| formula | symmetry | case | method | remark | formation energy [eV/atom] | measured |
|---|---|---|---|---|---|---|
| GaP2N3 | Cmcm | - | PET-MAD-S 1.6 (machine-learned potential) | doubtful: it includes the strain energy of another functional's geometry | 0.28 | - |
| ordered InSb0.8As0.2 | R3m | - | LDA | - | -0.09 | - |
| CoSi2 | I4/mmm | - | LDA | doubtful: it includes the strain energy of another functional's geometry | -0.20 | CoSi2 (Fm-3m): formation enthalpy = -24.6 kcal/mol (298 K) |
| Li2InPTe | P4/mmm | - | r2SCAN | - | -0.59 | - |
| HfTiSe4 | P21/m | P21/m order with 50% unlike pairs | PBE | - | -1.09 | - |
| ordered In0.5Ga0.5Te | R3m | - | revPBE | doubtful: it includes the strain energy of another functional's geometry | -0.34 | - |
| BiAsSeTe2 | R3m | - | PBE+D3(BJ) | - | -0.16 | - |
| K4BiAsO5 | Amm2 | - | MACE-MPA-0 (machine-learned potential) | - | -1.49 | - |
| Mg4HfTiO8 | P222_1 | - | AM05 | doubtful: it includes the strain energy of another functional's geometry | -2.99 | - |
| ordered Si1.5Ge0.5C | Cm | - | PET-MAD-S 1.6 (machine-learned potential) | - | 0.15 | - |
| MgPt | P2_13 | - | PBEsol | - | -0.67 | formation enthalpy = -157 kJ/mol (give or take 0.022, at 298 K, by solution calorimetry) |
| Cd2SbBr | P3m1 | - | PET-OMat-S (machine-learned potential) | - | -0.33 | - |
| VRuSi | P31m | - | r2SCAN+rVV10 | doubtful: it includes the strain energy of another functional's geometry | -0.50 | - |
| ordered In0.75Ga0.25Se | Cm | - | PBE+D3 | doubtful: it includes the strain energy of another functional's geometry | -0.57 | - |
| ordered Ge0.5Si0.5Sb | R3m | - | optB88-vdW | doubtful: it includes the strain energy of another functional's geometry | 0.27 | - |
| Ti2ZrS6 | P-3m1 | - | PBE+D3(BJ) | - | -1.46 | - |
| TaNbSe5 | Amm2 | - | LDA | doubtful: it includes the strain energy of another functional's geometry | -0.36 | - |
| TiNbN2 | Pmm2 | - | MACE-MPA-0 (machine-learned potential) | - | -1.26 | - |
| ZrGe2SiO8 | C2 | - | PBE | - | -2.18 | - |
| MnPO3 | C2/m | - | r2SCAN | doubtful: it includes the strain energy of another functional's geometry | -2.03 | - |
| Ti3Mo3Si4 | Amm2 | - | PBE | - | -0.58 | - |
| ordered Mg0.2Zn0.8Te | R3m | - | PBE+D3 | - | -0.40 | - |
| Sr2ZrTiO6 | Pmm2 | - | WC | doubtful: it includes the strain energy of another functional's geometry | -3.40 | - |
| SrVBi2 | I4/mmm | - | optB88-vdW | doubtful: it includes the strain energy of another functional's geometry | -0.26 | - |
| GeSiO4 | R-3m | - | MACE-MPA-0 (machine-learned potential) | - | -2.33 | - |
| InScO3 | P2/m | - | SevenNet-0 (machine-learned potential) | - | -2.44 | - |
| BaCaTi2O6 | I-42m | - | PBEsol | - | -3.21 | - |
| antifluorite Na2O | - | - | PBE | - | -1.20 | formation enthalpy = -1.431 eV/atom (298.15 K) |
| Pt2Cu3Al3 | P-6m2 | - | r2SCAN | doubtful: it includes the strain energy of another functional's geometry | -0.50 | - |
| SnO2 | I4/m | - | PBEsol | - | -1.69 | SnO2 (tetragonal, P42/mnm): formation enthalpy = -580.7 kJ/mol (298 K) |
| Fe3AlGe | Pm-3m | - | LAK | doubtful: it includes the strain energy of another functional's geometry | 1.06 | - |
| CsScF4 | I-4m2 | - | LDA | - | -3.80 | - |